DFT results

According to M05-2X, rhombohedral BaSiO3 (space group R-3m, no. 166) (uniaxial [1-100] strain of -3%) has a calculated min. direct gap of 9.536 eV.
At the GGA-PBEsol level, tetragonal Y2ZnIn intermetallic (space group P4/mmm, no. 123) (uniaxial [001] strain of +2.4%) shows a cell volume per atom of 23.7 A^3/atom.
At the r2SCAN meta-GGA level, rhombohedral Hf2V3Co intermetallic (space group R-3m, no. 166) (uniaxial [11-20] strain of +2%) shows a density of states within about 0.2 eV of the Fermi energy of 0.634 states/eV per atom, an E(ε) − E(0) of 3.189 meV/atom and a tension-positive uniaxial stress of 3.317 GPa.
According to GGA-PBEsol, alpha-GeTe (uniaxial [1-100] strain of -1%) has a cell volume per atom of 26.1 A^3/atom. Experiment gives unstrained GeTe (Fm-3m) a volume of 27.27 Å³/atom (diffraction).